## ordered In₀.₆Ga₀.₂Al₀.₂P(010) (space group Imm2, #44), t_film = 8.1 Å
r²SCAN results
remark: doubtful: it includes the strain energy of another functional's geometry
γ_surf: 0.80 J m-2

## Al, (111) film, about 12 Å thick
PBE results
remark: doubtful: the k-mesh, or the interpolation on it, may be too coarse
DOS within ~0.2 eV of EF: 0.472 states/eV per atom

## CuCr₂Se₄ (space group I4₁/amd, #141), Fe_Cu, 1 out of 4
PBEsol results
cell parameter a: 7.246 Å
lattice parameter c: 10.25 Å
mean distance between the dopant and its 4 nearest neighbours: 2.334 Å
relative change in volume per atom: 0.741 %

## wurtzite AlP (space group P63mc), neutral P-on-Al antisite, 48-atom cell
HSE06 results
computed largest eigenvalue gap in the neighborhood of the Fermi level: 1.308 eV
computed electronic gap between occupied and empty levels: 1.082 eV
measured: undoped AlP (F-43m): band gap = 2.5 eV (300 K)

## ordered Hg₀.₅Cd₀.₅S₀.₅Te₀.₅ (space group P3m1, #156)
PET-OMat-S (machine-learned potential) results
atomic volume: 31.4 Å³ per atom

## TiMo5 (space group P2/m), (100) surface, 5.5 Å film
PBEsol results
electron work function: 3.94 eV

## Bi2Te3 (space group R-3m), sheet, 3 layers
HSE06@PBE results
E_vac − E_CBM: 4.30 eV
measured: Bi2Te3 (R-3m): electron affinity = 5.2 eV

## ilmenite CoTiO₃
rigid-ion Morse (force field) results
atomic volume: 10.6 Å³ per atom
measured: volume = 10.27 Å³/atom (diffraction)

## Td-WTe₂, two-dimensional structure, number of layers: 1
PBE+D3(BJ) results
average nearest-neighbor distance ⟨dNN⟩: 2.742 Å
vertical height h between the lowest and highest atoms: 4.187 Å
cell parameter a: 3.443 Å
b lattice parameter: 6.256 Å

## NaSb (space group P21/c), (001) surface, 16.4 Å film
PBEsol results
ionization potential (IP): 3.43 eV

## ordered Mg₀.₅Zn₀.₅SiO₃ (space group Cm, #8)
PBE results
heat of formation: -2.39 eV per atom

## TiV₃O₈ (space group P2/m, #10)
PBE+U results
DOS within ~0.4 eV of EF: 0.311 states/eV per atom
DOS spin polarization near EF: 100 %
maximum local spin moment: 1.370 μ_B

## Pt₂In₃Sn (space group R3m, #160)
PBEsol results
heat of formation: -0.44 eV per atom

## ZrTiO4 (space group Pmma)
PBEsol results
heat of formation: -3.32 eV per atom
measured: ZrTiO4 (Pbcn): formation enthalpy = -2024.1 kJ/mol (298 K)

## zinc-blende InSb (space group F-43m), (110) surface, 11.6 Å film
PET-OMat-S (machine-learned potential) results
γ_surf: 0.35 J m-2

## HfZrSe4 (space group I-4m2), (100) surface, 5.3 Å film
PBE results
E_vac − E_CBM: 4.96 eV